Mn-Zn compound MnZn3 (Pm-3m, cubic); DFT (LDA) (remark: not the ground state); total magnetic moment per atom: 0.54 μB per atom
Mn-Au-Pd-Ni compound Mn2AuPdNi4 (Pmmm, orthorhombic); DFT (LDA); total magnetic moment per atom: 1.15 μB per atom
Co-Ni-Pd compound Co3Ni2Pd (P-3m1, trigonal); PW91; total magnetic moment per atom: 1.10 μB per atom
VSnSe2S2 (P3m1, trigonal), -1.5% uniaxial strain along [1-100]; PBE+D3(BJ); total magnetic moment per atom: 0.17 μB per atom
CrNbS4 (chromium niobium sulfide) (Cmmm, orthorhombic), +2% uniaxial strain along [001], other dimensions held; DFT-PBEsol; total magnetic moment per atom: 0.43 μB per atom
Cu2CoSnSe4 (copper cobalt tin selenide) (Fmm2, orthorhombic), at 3 GPa; DFT-PBEsol; total magnetic moment per atom: 0.00 μB per atom
Mn-Fe-Pt-Ni compound MnFePtNi5 (Immm, orthorhombic); DFT-r2SCAN; total magnetic moment per atom: 1.33 μB per atom
Th-Mn compound ThMn2 (P63/mmc, hexagonal), spins ferromagnetic; DFT-PBEsol; total magnetic moment per atom: 0.93 μB per atom
SrMn2Nb2O9 (strontium manganese niobium oxide) (Cmc21, orthorhombic); DFT-r2SCAN; total magnetic moment per atom: 0.57 μB per atom
Sr3FeSn2Sb (strontium iron tin antimonide) (Cmce, orthorhombic); DFT-PBE; total magnetic moment per atom: 0.00 μB per atom
CrSiTe3, two-dimensional (2D) nanosheet; DFT-PBE; total magnetic moment per atom: 0.60 μB per atom
T2-V5B2Si; DFT-PBE; total magnetic moment per atom: 0.00 μB per atom
Fe4N (iron nitride) (Pm-3m, cubic); PW91; total magnetic moment per atom: 1.42 μB per atom [experiment: saturation moment per atom = 1.8 μB (γ', 0 K)]
MnRuO3 (R3c), +2% biaxial strain in the (0001) plane, other dimensions held; DFT-PBE; total magnetic moment per atom: 0.60 μB per atom
Gd2MnAlO6 (gadolinium manganese aluminum oxide) (R-3, rhombohedral), at 4 GPa; DFT-PBE; total magnetic moment per atom: 1.80 μB per atom
L12 Fe3Ga; PW91; total magnetic moment per atom: 1.69 μB per atom
CuNiF4 (copper nickel fluoride) (Cmmm, orthorhombic), -1.5% uniaxial strain along [100]; WC; total magnetic moment per atom: 0.30 μB per atom
Pd-Fe compound PdFe3 (R-3m, rhombohedral); DFT-PBEsol; total magnetic moment per atom: 2.08 μB per atom
ZrCuSiAs-type LaMnAsO, at 4 GPa; DFT-r2SCAN; total magnetic moment per atom: 0.00 μB per atom
NiO (nickel oxide) (Fm-3m, cubic); rev-vdW-DF2 (remark: not the ground state); total magnetic moment per atom: 0.62 μB per atom
PbMn3V4O12 (lead manganese vanadium oxide) (Im-3, cubic); DFT-PBE; total magnetic moment per atom: 0.95 μB per atom
Mn-Ru-Al compound MnRu2Al (I4/mmm, tetragonal), -1% biaxial strain in the (001) plane; DFT-PBEsol; total magnetic moment per atom: 0.00 μB per atom
V-Pd compound VPd3 (Pm-3m, cubic); SCAN; total magnetic moment per atom: 0.32 μB per atom
Ni2GeO4 (Fd-3m, cubic), -0.8% biaxial strain in the (001) plane; DFT-PBEsol; total magnetic moment per atom: 0.57 μB per atom
Th-Gd compound ThGd (Pm-3m, cubic); LDA+SOC (remark: not the ground state); total magnetic moment per atom: 3.53 μB per atom
Li2Ni3GaO6 (C2); PBE+U; total magnetic moment per atom: 0.42 μB per atom
LiCo2VO6 (lithium cobalt vanadium oxide) (C2/m, monoclinic); DFT-r2SCAN; total magnetic moment per atom: 0.00 μB per atom
CrSe2, sheet, +4% uniaxial strain in its plane, at right angles to a shortest lattice vector, other dimensions held; DFT-PBE; total magnetic moment per atom: 0.71 μB per atom
Sb2Ni4O9 (P21, monoclinic); DFT-r2SCAN; total magnetic moment per atom: 0.04 μB per atom
low-temperature CrI3; DFT (LDA); total magnetic moment per atom: 0.75 μB per atom [experiment: saturation moment per atom = 0.75 μB (SQUID magnetometry)]
NaSbCrO4 (P4322, tetragonal); DFT-r2SCAN; total magnetic moment per atom: 0.00 μB per atom
RuMnSe4 (ruthenium manganese selenide) (Cmmm, orthorhombic); DFT-r2SCAN; total magnetic moment per atom: 0.49 μB per atom